Calculated properties

compound; symmetry; case; functional; average volume per atom [Å3/atom]; measured
zinc-blende PbS; -; -; LDA; 34.0; PbS (Fm-3m): volume 25.91 Å³/atom (150 K, diffraction)
W2InAgO8; No. 13; under biaxial strain of -0.8% in the (001) plane; r²SCAN; 12.5; unstrained W2InAgO8 (P2/c): volume 12.95 Å³/atom (diffraction)